Calculated properties

compound & space group & system & measured & theory & remark & result \\
\hline
body-centered cubic Nb & - & - & - & rev-vdW-DF2 & - & density of states N(E) averaged over approximately EF ± 0.4 eV 1.416 states/eV per atom \\
MnZnTe2 & R3m & neutral Te-on-Mn antisite (Te_Mn), 28-atom cell, from the pure elements & - & DFT (LDA) & not the ground state; doubtful: it includes the strain energy of another functional's geometry & defect formation enthalpy ΔHf -0.2 eV \\
In3AlGa2N6 & P31m & - & - & GFN1-xTB (tight binding) & - & volume per atom 15 Å3/atom \\
cotunnite-type SrH2 & Pnma & (001) surface, 7.2 Å film & - & rSCAN & - & ionization potential 4.7 eV \\
HfZrWN3 & C2 & - & - & vdW-DF-cx & - & volume per atom 11 Å3/atom \\
Sn4Ge10SiC & Pm & - & - & GFN1-xTB (tight binding) & - & volume per atom 23 Å3/atom \\
rock-salt ScN & Fm-3m & - & volume 11.46 Å³/atom (diffraction) & DFT (LDA) & - & volume per atom 11 Å3/atom \\
SnSi2Ge3 & P3m1 & Bi dopant on a Sn site (Bi_Sn), 1 in 4 & - & DFT-r2SCAN & - & density of states N(E) averaged over approximately EF ± 0.4 eV 0.152 states/eV per atom \\
ZrTiSe3Te & Pm & sheet, 2 layers & - & r²SCAN+D3(BJ) & - & cleaving energy 0.4 J m⁻² \\
HfSnS2Se2 & P3m1 & As substituting for Se (next to 3 Sn), 1 in 8 & - & r²SCAN+D3(BJ) & - & computed largest Eg near the Fermi energy 0.695 eV; computed E_gap (HOMO-LUMO) 0.000 eV \\
LaFe2Ir2As12 & C2/m & - & - & DFT-PBEsol & - & volume per atom 18 Å3/atom \\
TiNbAlC & P63mc & - & - & DFT-PBE & - & formation energy -0.7 eV per atom \\